## NiCu2Sn4 (space group C2/m), (010) surface, 10.3 Å thick film
GGA-PBEsol results
work function Φ: 4.45 eV

## orthorhombic perovskite SrHfO3 (space group Pnma), substitutional calcium on the hafnium site, sublattice concentration 1/8
r²SCAN+rVV10 results
calculated largest gap near EF: 4.598 eV
calculated energy gap between occupied and unoccupied states: 0.000 eV
experiment: SrHfO3 (Pnma): band gap 6.1 eV (film, spectroscopic ellipsometry)